We ran r2SCAN on orthorhombic PtZrSi<sub>2</sub> in Cmcm and found that its lattice constant a is 3.760 Å, its b lattice parameter is 17.85 Å, its unit cell dimension c is 3.916 Å, its density is 8.656 g/cm^3, its average distance from each atom to its closest neighbor is 2.479 Å and its closest atom–atom distance is 2.341 Å.

We ran PBEsol on BaIn4Sb2 in C2/m and found that its mean atomic volume is 30.0 Å³ per atom.

We ran PBEsol on trigonal MoTaN<sub>2</sub>(11-20) in P-3m1 (slab thickness = 5.7 Å) and found that its surface energy is 2.64 J/m2.

We ran r2SCAN on orthorhombic HgCdSTe in I2<sub>1</sub>2<sub>1</sub>2<sub>1</sub> and found that its calculated widest gap in the density of states around E<sub>F</sub> is 0.226 eV and its calculated electronic gap between occupied and empty levels is 0.226 eV.

When Pd3Ni7 in C2/m is calculated with PET-OMat-S (machine-learned potential), the lowest Γ-point phonon frequency excluding acoustic modes (imaginary reported as negative) is 92.53 cm-1.

When W substituting for Si in Hf5Si3 in P63/mcm (1 in 12) is calculated with r2SCAN, the lattice constant a is 7.879 Å, the unit cell dimension c is 5.526 Å, the mean dopant-site bond length (CN = 11) is 2.863 Å and the ΔV<sub>atom</sub>/V<sub>atom</sub> is 1.228 %.

We ran HSE06 on a (100)-oriented film of AlZn<sub>2</sub>Cu<sub>5</sub> (thickness ≈ 7 Å, indexed as {110} in the underlying tetragonal cell, In substituted for the outermost Al) (remark: doubtful) and found that its electronic density of states near the Fermi level (within about 0.2 eV) is 0.286 states/eV per atom.

When tetragonal Al<sub>3</sub>NiRh<sub>2</sub>(110) in P4/mmm (slab thickness = 4.2 Å) is calculated with HSE06, the calculated band gap is 0.00 eV.

We ran PBEsol on orthorhombic IrLu<sub>5</sub>LaTe<sub>2</sub> in Amm2 (remark: doubtful: the cell and its end members may not have kept one structure) and found that its ΔH<sub>mix</sub> relative to La<sub>6</sub>IrTe<sub>2</sub> (P-62m) and Lu<sub>6</sub>IrTe<sub>2</sub> (P-62m) is 56.33 meV atom⁻¹.

We ran SCAN+rVV10 on Fe at the Si position (9-fold site) in trigonal Pt<sub>2</sub>Si in P31m (1 out of 9) (remark: doubtful: it includes the strain energy of another functional's geometry) and found that its energy of substitution is 2.08 eV.

We ran PBEsol on tetragonal CuHfSc(100) in P4/nmm (slab thickness = 7.8 Å) and found that its work function Φ is 3.54 eV.

We ran HSE06@PBE on the (100) face of Zn3SSeTe in Imm2 (slab thickness = 8.1 Å) and found that its calculated band gap is 2.43 eV.

We ran r2SCAN on trigonal GaInNAs in P3m1 and found that its mean atomic volume is 19.0 Å³ per atom.

We ran r2SCAN+rVV10 on monoclinic Au<sub>3</sub>TlO<sub>6</sub> in C2/m and found that its lattice constant a is 10.54 Å, its b lattice parameter is 6.728 Å and its unit cell dimension c is 4.057 Å.

When La substituting for Sc (site 2 of 2) in Sc2S3 in Fddd (12.5% La) is calculated with HSE06, the calculated widest gap in the density of states around E<sub>F</sub> is 2.146 eV and the calculated electronic gap between occupied and empty levels is 2.146 eV. Experiment gives undoped Sc2S3 (Fddd) a band gap of 2.53 eV (powder, diffuse reflection spectroscopy).

We ran r2SCAN on RbKMg2Bi2 in P4mm and found that its c<sub>44</sub> is 9.10 GPa, its ν<sub>VRH</sub> is 0.239, its polycrystalline P-wave velocity is 2.859 km/s, its isotropic aggregate V<sub>S</sub> is 1.674 km/s and its θ<sub>D</sub> from the mean sound velocity is 169.2 K.